{"compound": "Ag3Sb", "space_group": "Pmm2, No. 25", "system": "shear strain of +1.5% between the [001] and [010] directions", "method": "DFT-LDA", "density of states within about 0.2 eV of the Fermi level [states/eV per atom]": 0.271, "mean Fermi velocity [10⁵ m/s]": 9.838, "energy relative to the unstrained cell [meV/atom]": 0.401, "shear stress [GPa]": 0.476}
{"compound": "Sr3Mn8B6", "space_group": "Fmmm, No. 69", "method": "DFT (PBE)", "lattice constant a [Å]": 5.407, "lattice constant b [Å]": 9.779, "lattice constant c [Å]": 16.99}
{"compound": "W2O3S3", "space_group": "Cmm2, No. 35", "system": "uniaxially strained by -0.5% along [010]", "method": "DFT (PBEsol)", "computed band gap [eV]": 0.0}
{"compound": "YCo5", "space_group": "P6/mmm, No. 191", "method": "r2SCAN meta-GGA", "net magnetic moment [μB per atom]": 1.3, "experimental value": "saturation moment per atom = 1.388 μB"}
{"compound": "InSbSeTe2", "system": "sheet, +3% biaxial strain in its plane", "method": "HSE06@PBE", "remark": "doubtful", "ionization potential [eV]": 5.8}
{"compound": "ilmenite cadmium metastannate", "space_group": "R-3, No. 148", "method": "DFT (PBEsol)", "lattice constant a [Å]": 5.493, "lattice constant c [Å]": 14.99, "density [g/cm³]": 7.098, "mean distance to the nearest neighbour [Å]": 2.095, "experimental value": "a = 5.453, c = 14.96 Å (ilmenite, 298 K); CdSnO3 (perovskite type, Pnma): density = 7.615 g/cm³ (X-ray cell volume)"}
{"compound": "GeSi3", "space_group": "Cm", "method": "DFT (PBE)", "hole mass (harmonic mean over directions) [m_e]": 0.261}
{"compound": "Fe2SiO4", "space_group": "Fmm2", "method": "DFT-LDA", "largest spin moment on one atom [μB]": 3.255, "experimental value": "Fe2SiO4 (Pnma): ordered moment = 4.4 μB (single crystal, for Fe, single-crystal neutron diffraction)"}
{"compound": "InMnO3", "space_group": "P6_3/mmc, No. 194", "system": "-2.4% (0001) biaxial strain, out-of-plane dimension fixed", "method": "DFT-LDA", "remark": "not the ground state", "net magnetic moment [μB per atom]": 0.7}
{"compound": "Pb2Nb2O7 pyrochlore", "system": "under biaxial strain of -2.4% in the (001) plane", "method": "DFT-LDA", "remark": "doubtful", "hole mass (harmonic mean over directions) [m_e]": 1.489}
{"compound": "GaAlN2", "space_group": "P3m1, No. 156", "system": "+2% (11-20) biaxial strain, out-of-plane dimension fixed", "method": "GW (G0W0 from PBE)", "computed band gap [eV]": 3.8}
{"compound": "WReSe3Te", "space_group": "P3m1", "method": "rev-vdW-DF2", "elastic constant C33 [GPa]": 48.09, "elastic constant C44 [GPa]": 12.98, "Poisson's ratio (Hill average)": 0.235}
{"compound": "Heusler TiNi2In", "method": "r2SCAN meta-GGA", "computed band gap [eV]": 0.0}
{"compound": "SrMgCuP2", "space_group": "P3m1, No. 156", "method": "DFT (PBEsol)", "formation energy [eV per atom]": -0.7}
{"compound": "Li4SrN2", "space_group": "I4_1/amd, No. 141", "method": "DFT (PBEsol)", "lattice constant a [Å]": 3.783, "lattice constant c [Å]": 26.68, "density [g/cm³]": 2.495, "mean distance to the nearest neighbour [Å]": 2.054, "experimental value": "a = 3.822, c = 27.042 Å"}
{"compound": "EuZnGe", "space_group": "Immm", "method": "LDA (VWN)", "density of states within about 0.2 eV of the Fermi level [states/eV per atom]": 1.283, "spin polarisation near the Fermi level [%]": 85.65, "largest spin moment on one atom [μB]": 6.671}
{"compound": "HfSnO4", "space_group": "Cmmm, No. 65", "system": "uniaxially strained by -1.5% along [010]", "method": "PET-MAD-S 1.6 (machine-learned potential)", "remark": "without LO-TO splitting", "highest zone-center phonon frequency [cm⁻¹]": 797}
{"compound": "Li2AgSbO4", "space_group": "P-6m2, No. 187", "method": "PET-MAD-S 1.6 (machine-learned potential)", "volume [Å³ per atom]": 13}
{"compound": "CdS", "space_group": "P63mc", "system": "-1.5% uniaxial strain along [0001]", "method": "MACE-MPA-0 (machine-learned potential)", "volume [Å³ per atom]": 26, "experimental value": "unstrained CdS (F-43m): volume = 24.81 Å³/atom (diffraction)"}
{"compound": "hcp Nb", "space_group": "P63/mmc", "method": "TPSS", "volume [Å³ per atom]": 18, "experimental value": "Nb (Im-3m): volume = 18.07 Å³/atom (diffraction)"}
{"compound": "cubic titanium monocarbide", "system": "in the unit cell of TiN", "method": "AM05", "Poisson's ratio (Hill average)": 0.235, "longitudinal speed of sound in a polycrystal [km/s]": 10.83, "transverse speed of sound in a polycrystal [km/s]": 6.376, "elastic Debye temperature [K]": 1001, "experimental value": "unstrained TiC (Fm-3m): Poisson's ratio = 0.19 (bulk value), longitudinal speed of sound = 10.09 km/s (ceramic, 96% dense, pulse-echo ultrasonic), transverse speed of sound = 6.1 km/s (ceramic, 96% dense, pulse-echo ultrasonic), Debye temperature = 940 K (from elastic constants, per gram-atom basis, average or preferred value)"}
{"compound": "HgZnF4", "space_group": "I41/amd", "method": "PET-OMat-S+D3(BJ) (machine-learned potential)", "volume [Å³ per atom]": 13}
{"compound": "ScGaN2", "space_group": "P3m1, No. 156", "system": "under biaxial strain of +2% in the (11-20) plane", "method": "revPBE", "computed smallest direct gap [eV]": 1.999}
{"compound": "Mn3AuZn2", "space_group": "P-3m1, No. 164", "method": "LAK", "density of states within about 0.2 eV of the Fermi level [states/eV per atom]": 0.369, "spin polarisation near the Fermi level [%]": -24.16, "largest spin moment on one atom [μB]": 3.947}
{"compound": "GaBAsSb", "space_group": "R3m", "method": "DFT (PBE)", "volume [Å³ per atom]": 20}
{"compound": "Ni3Al4", "space_group": "C2/m, No. 12", "system": "uniaxially strained by +1% along [001]", "method": "DFT (PBE)", "lattice constant a [Å]": 11.30, "lattice constant b [Å]": 3.877, "lattice constant c [Å]": 4.848, "density [g/cm³]": 4.660, "mean distance to the nearest neighbour [Å]": 2.418, "shortest distance from Ni to its first shell of neighbours [Å]": 2.397}
{"compound": "HfSi2N4", "space_group": "P21/m", "method": "DFT-LDA", "computed band gap [eV]": 2.2}
{"compound": "zinc-blende GaAs", "space_group": "F-43m", "system": "-2.4% biaxial strain in the (001) plane", "method": "PBE+D2", "remark": "doubtful", "mean in-plane stress, positive in tension [GPa]": -3.282}
{"compound": "PbGe4Se5", "space_group": "I4/mmm", "method": "DFT (PBEsol)", "volume [Å³ per atom]": 23}
{"compound": "PtSnTa2Se8", "space_group": "P3m1, No. 156", "method": "DFT (PBE)", "remark": "doubtful: it includes the strain energy of another functional's geometry", "formation energy [eV per atom]": -0.5}
{"compound": "FePt2Ni5", "space_group": "P4/mmm", "method": "DFT (PBEsol)", "net magnetic moment [μB per atom]": 0.8}
{"compound": "AlSiGeTaO8", "space_group": "I-4m2, No. 119", "method": "DFT-LDA", "volume [Å³ per atom]": 10}